DFT results

* LiFeAs (lithium iron arsenide) (I-4m2, #119): r²SCAN maximum on-site magnetic moment 3.13 μB, Js 0.00 T, spin polarization ratio at the Fermi energy (absolute value) 0.0 %, ferromagnetic stabilization energy relative to the lowest competing magnetic order -190 meV per magnetic atom
* LuCrO4 (I41/amd): r2SCAN+U maximum on-site magnetic moment 0.81 μB, Js 0.15 T, ferromagnetic stabilization energy relative to the lowest competing magnetic order 6 meV per magnetic atom
* CoTiO3 (cobalt titanate) (R3c, #161): r²SCAN maximum on-site magnetic moment 2.49 μB, Js 0.00 T, ferromagnetic stabilization energy relative to the lowest competing magnetic order -14 meV per magnetic atom; vs experimental value: CoTiO3 (R-3): ordered moment 3.08 μB (for Co, at 1.5 K, by neutron diffraction, on a powder)
* Ba2CuUO6 (I4/m, #87): r²SCAN maximum on-site magnetic moment 0.64 μB, Js 0.00 T, ferromagnetic stabilization energy relative to the lowest competing magnetic order -2 meV per magnetic atom
* Na2Co(CO3)2 (R-3, #148): r2SCAN+U maximum on-site magnetic moment 2.64 μB, Js 0.00 T, ferromagnetic stabilization energy relative to the lowest competing magnetic order -5 meV per magnetic atom
* Sr4MnO5 (R-3m, #166): r2SCAN+U maximum on-site magnetic moment 3.67 μB, Js 0.00 T, ferromagnetic stabilization energy relative to the lowest competing magnetic order -91 meV per magnetic atom
* SrTcO3 (Pm-3m, #221): r²SCAN maximum on-site magnetic moment 1.46 μB, Js 0.00 T, ferromagnetic stabilization energy relative to the lowest competing magnetic order -439.7 meV per magnetic atom; vs experimental value: SrTcO3 (perovskite, Pnma): ordered moment 1.9 μB (powder, for Tc, earlier experiment)
* FeScO2 (R-3m, #166): r2SCAN+U maximum on-site magnetic moment 2.89 μB, Js 0.67 T, spin polarization ratio at the Fermi energy (absolute value) 82 %, ferromagnetic stabilization energy relative to the lowest competing magnetic order 7 meV per magnetic atom